Ca2AgO6I in R3, No. 146, neutral calcium vacancy (VCa) (site 2 of 2), supercell size: 30 atoms; DFT-PBEsol (remark: doubtful: the moment doesn't fit the electron count, so bands are partly filled on this k-mesh); computed widest DOS gap near the Fermi level EF: 1.529 eV; computed energy separation between the highest filled and lowest empty states: 0.000 eV
LiF in I4/mmm, neutral F vacancy, under -1.6% of biaxial strain in the (001) plane, 32-atom cell; HSE06@PBE; computed widest DOS gap near the Fermi level EF: 7.109 eV; computed energy separation between the highest filled and lowest empty states: 2.542 eV; net spin magnetic moment per cell: 1 Bohr magnetons; largest single-site spin moment (m_max): 0.028 Bohr magnetons [experiment: undoped LiF (NaCl structure, Fm-3m): band gap = 13.6 eV]
In2ZrF6 in P-3m1, Tl substituting for In, 16.7% Tl; rVV10; computed widest DOS gap near the Fermi level EF: 3.472 eV; computed energy separation between the highest filled and lowest empty states: 3.472 eV
chalcopyrite copper gallium telluride in I-42d, No. 122, substitutional zinc on the gallium site (ZnGa), on 1 of 8 sublattice sites; DFT-PBEsol; computed widest DOS gap near the Fermi level EF: 0.396 eV; computed energy separation between the highest filled and lowest empty states: 0.000 eV [experiment: undoped CuGaTe2 (I-42d): band gap = 1.24 eV (at about 300 K)]
ordered In0.25Al0.75P0.5As0.5 in P-4m2, No. 115, substitutional beryllium on the aluminum site (BeAl) (next to 2 As and 2 P), on 1 of 12 sublattice sites; DD-RSH-CAM (remark: doubtful: differences from other cells or methods may come from unequal k-meshes, smearings or other settings); computed widest DOS gap near the Fermi level EF: 1.312 eV
silver aluminum sulfide (AgAlS2) in P3m1, No. 156; hybrid DFT (HSE06); computed widest DOS gap near the Fermi level EF: 2.849 eV; computed energy separation between the highest filled and lowest empty states: 2.849 eV [experiment: AgAlS2 (chalcopyrite, I-42d): band gap = 3.13 eV]
InAsS4 in I-4, No. 82, substitutional phosphorus on the arsenic site (PAs), on 1 of 5 sublattice sites; hybrid DFT (HSE06); computed widest DOS gap near the Fermi level EF: 3.112 eV; computed energy separation between the highest filled and lowest empty states: 3.112 eV
CsKO in C2/m, No. 12; DFT-PBEsol; computed widest DOS gap near the Fermi level EF: 0.712 eV; computed energy separation between the highest filled and lowest empty states: 0.712 eV
Al5As3Se3 in Pm, neutral As vacancy (site 2 of 2), 33-atom cell; RS-DDH; computed widest DOS gap near the Fermi level EF: 0.874 eV; computed energy separation between the highest filled and lowest empty states: 0.874 eV; net spin magnetic moment per cell: 1 Bohr magnetons; largest single-site spin moment (m_max): 0.089 Bohr magnetons
Ga8P7As in P3m1, Zn substituting for Ga (site 6 of 8), 1 in 24; r2SCAN-L; computed widest DOS gap near the Fermi level EF: 1.240 eV; computed energy separation between the highest filled and lowest empty states: 0.000 eV
H6AlO4I in C2/c, No. 15, substitutional mercury on the aluminum site (HgAl), on 1 of 4 sublattice sites; hybrid DFT (HSE06); computed widest DOS gap near the Fermi level EF: 4.101 eV; computed energy separation between the highest filled and lowest empty states: 0.553 eV; net spin magnetic moment per cell: 1 Bohr magnetons; largest single-site spin moment (m_max): 0.259 Bohr magnetons
Sc3In2AlN6 in P-3m1, O substituting for N (site 3 of 3), 1 in 18; hybrid DFT (HSE06); computed widest DOS gap near the Fermi level EF: 2.655 eV; computed energy separation between the highest filled and lowest empty states: 0.000 eV
WMo2Se3Te3, neutral selenium-on-tellurium antisite defect (SeTe) (next to 2 Mo and 1 W) in a sheet, supercell size: 27 atoms; DFT (r2SCAN); computed widest DOS gap near the Fermi level EF: 1.308 eV; computed energy separation between the highest filled and lowest empty states: 1.308 eV
post-titanite CaGe2O5, substitutional bismuth on the calcium site (BiCa), on 1 of 4 sublattice sites; LAK; computed widest DOS gap near the Fermi level EF: 3.109 eV; computed energy separation between the highest filled and lowest empty states: 0.000 eV
Y3SbO7 in Cmcm, No. 63; RS-DDH; computed widest DOS gap near the Fermi level EF: 5.644 eV; computed energy separation between the highest filled and lowest empty states: 5.644 eV
IrN2 in P21/c, Ta substituting for Ir, 1 in 12; DD-r2SCANH; computed widest DOS gap near the Fermi level EF: 0.599 eV; computed energy separation between the highest filled and lowest empty states: 0.599 eV
LaCuW2O8 in P-1, No. 2; WC; computed widest DOS gap near the Fermi level EF: 1.579 eV; computed energy separation between the highest filled and lowest empty states: 1.579 eV
ordered Mg0.2Zn0.8O in Immm, No. 71, substitutional nickel on the zinc site (NiZn) (site 2 of 2), on 1 of 20 sublattice sites; DFT-PBEsol; computed widest DOS gap near the Fermi level EF: 0.898 eV; computed energy separation between the highest filled and lowest empty states: 0.898 eV [experiment: Mg0.2Zn0.8O (wurtzite, P63mc): band gap = 3.58 eV (film, 300 K, UV-Vis transmittance and reflectance)]
Ti3SiO8 in P2/m, No. 10; r2SCAN+D3(BJ)-ATM; computed widest DOS gap near the Fermi level EF: 1.906 eV; computed energy separation between the highest filled and lowest empty states: 1.906 eV
ScIn2AlN4 in Amm2, Mg substituting for Sc, 1 in 4; DFT (r2SCAN); computed widest DOS gap near the Fermi level EF: 1.501 eV; computed energy separation between the highest filled and lowest empty states: 0.000 eV
cubic indium arsenide in F-43m, No. 216, substitutional silver on the indium site (AgIn), on 1 of 16 sublattice sites; hybrid DFT (HSE06); computed widest DOS gap near the Fermi level EF: 0.231 eV; computed energy separation between the highest filled and lowest empty states: 0.000 eV [experiment: undoped InAs (F-43m): band gap = 0.36 eV]
Ga5AlSb6 in Pm; RS-DDH; computed widest DOS gap near the Fermi level EF: 0.628 eV; computed energy separation between the highest filled and lowest empty states: 0.628 eV
Y3ScO6 in R-3, No. 148, substitutional tantalum on the scandium site (TaSc) (site 2 of 2), on 1 of 4 sublattice sites; DSH; computed widest DOS gap near the Fermi level EF: 4.705 eV; computed energy separation between the highest filled and lowest empty states: 2.223 eV; net spin magnetic moment per cell: 2 Bohr magnetons; largest single-site spin moment (m_max): 1.372 Bohr magnetons
Y2Sc2GaN5 in R3m, No. 160, substitutional manganese on the scandium site (MnSc) (site 2 of 2), on 1 of 6 sublattice sites; hybrid DFT (HSE06) (remark: doubtful); computed widest DOS gap near the Fermi level EF: 1.269 eV
ordered In0.5Ga0.25Al0.25P in I-42m, No. 121, substitutional mercury on the aluminum site (HgAl), on 1 of 4 sublattice sites; TASK; computed widest DOS gap near the Fermi level EF: 2.163 eV; computed energy separation between the highest filled and lowest empty states: 0.000 eV [experiment: undoped In0.5Ga0.25Al0.25P (alloy, F-43m): band gap = 2.25 eV (disordered alloy, at direct-indirect crossover composition)]
AlSnO3 in P-31m, No. 162; DD-r2SCANH; computed widest DOS gap near the Fermi level EF: 4.686 eV; computed energy separation between the highest filled and lowest empty states: 4.686 eV
monoclinic InVO4 in C2/m, Te substituting for In (site 1 of 2), 12.5% Te; GW (G0W0 from r2SCAN) (remark: doubtful); computed widest DOS gap near the Fermi level EF: 2.010 eV
Rb4AuBr3 in Cmmm, No. 65; HSE12s; computed widest DOS gap near the Fermi level EF: 3.670 eV; computed energy separation between the highest filled and lowest empty states: 3.670 eV
CsRbSnI6 in F-43m; hybrid DFT (HSE06); computed widest DOS gap near the Fermi level EF: 2.040 eV; computed energy separation between the highest filled and lowest empty states: 0.938 eV
TiMo4S8Se2, neutral Ti-on-Mo antisite (site 2 of 4) in a sheet, 30-atom cell; HISS+SOC; computed widest DOS gap near the Fermi level EF: 0.888 eV; computed energy separation between the highest filled and lowest empty states: 0.105 eV
FrMnF3 in Pm-3m, Cr substituting for Mn, 1 in 6; RS-DDH; computed widest DOS gap near the Fermi level EF: 5.750 eV; computed energy separation between the highest filled and lowest empty states: 5.750 eV; net spin magnetic moment per cell: 1 Bohr magnetons; largest single-site spin moment (m_max): 4.440 Bohr magnetons
tellurium trioxide (TeO3) in P6_322, No. 182, substitutional niobium on the tellurium site (NbTe), on 1 of 12 sublattice sites; DFT-PBEsol; computed widest DOS gap near the Fermi level EF: 0.496 eV; computed energy separation between the highest filled and lowest empty states: 0.000 eV [experiment: undoped TeO3 (VF3-type rhombohedral (phase I, beta-TeO3), R-3c): band gap = 3.25 eV (powder)]